Simulation summary

| Compound | Symmetry | Case | expt. | Theory | Result |
|---|---|---|---|---|---|
| zinc thorium fluoride (ZnThF6) | R-3m, No. 166 | - | - | G0W0 from r2SCAN | theoretical excess of the least direct gap over the band gap by G0W0, before the exciton 0.08 eV |
| cubic ScB12 | - | (110) face | - | r2SCAN | surface energy 2.62 J/m2 |
| CsKPdP2 | Cmcm | - | - | r2SCAN+rVV10 | magnetic moment 0.00 μB/atom |
| Na5VS4 | Pbca | - | - | HSE06 | formation energy -1.24 eV/atom |
| Sc8MoB12O3 | P-3m1, No. 164 | (01-18) face | - | r2SCAN | surface energy 1.98 J/m2 |
| CsYCd2Te4 | C2/m | - | - | r2SCAN+rVV10 | volume 37.1 Å³/atom |
| MgPo | F-43m, No. 216 | - | - | r2SCAN | bulk modulus 32 GPa |
| Rb16PdGe7Cl46 | I4/mmm, No. 139 | (112) face | - | r2SCAN+rVV10 | surface energy 0.22 J/m2 |
| lithium indium telluride (LiInTe2) | P-4m2, No. 115 | - | - | r2SCAN+rVV10 | formation energy -0.74 eV/atom |
| ordered Cs2.5Rb0.5InBiAs | Cm, No. 8 | - | - | Boltzmann equation in r2SCAN+rVV10 | share of the lattice thermal conductivity that is tunnelling between modes at 300 K by the Boltzmann equation in r2SCAN 31.64 %; ratio of the best direction's lattice thermal conductivity to the worst's at 300 K by the Boltzmann equation in r2SCAN 2.12; lattice thermal conductivity in its worst direction at 300 K by the Boltzmann equation in r2SCAN 0.19 W/(m K); mean width of the phonons, as a share of their frequency, at 300 K by the Boltzmann equation in r2SCAN 4.71 %; mean lattice thermal conductivity in r2SCAN with dispersion forces at 300 K 0.28 W/(m K) |
| Cd3PI2 | P-3m1, No. 164 | - | - | r2SCAN+rVV10 | shear modulus 7 GPa; Young's modulus 20 GPa |
| vanadium oxide (V2O5) | Pnma, No. 62 | - | V2O5 (Pmmn): volume = 12.65 Å³/atom (diffraction) | r2SCAN+U+rVV10 | volume 12.2 Å³/atom |